Computed values

Crystal, Space group, Method, "Minimum optical phonon frequency at q = 0 (r2SCAN, imaginary given as negative) [1/cm]", Highest Γ-point phonon frequency without LO-TO splitting (r2SCAN) [1/cm], r2SCAN minimum phonon frequency ω_min over cell-doubling modes (< 0 if imaginary) [1/cm], "Phonon ω_min (r2SCAN, negative if imaginary, else 0) [1/cm]", Highest phonon frequency calculated with r2SCAN [1/cm], experiment
hexagonal lead(II) fluoride, P6̄2m, "r2SCAN+rVV10, harmonic", -42, 374, -111, -111, 375, "PbF2 (Fm-3m): highest zone-centre phonon 257 cm⁻¹ (300 K, Raman scattering)"